formula & space group & case & method & result & experimental value \\
\hline
RuB2 & #59 & neutral point defect B(Ru), 24-atom cell, Ru-rich growth conditions & GGA-PBEsol & formation enthalpy 4.76 eV & - \\
scheelite-type HfSiO4 & #88 & - & MACE-MPA-0+D3(BJ) (machine-learned potential) & mean atomic volume 9.8 Å3/atom & HfSiO4 (I41/amd): volume = 10.73 Å³/atom (diffraction) \\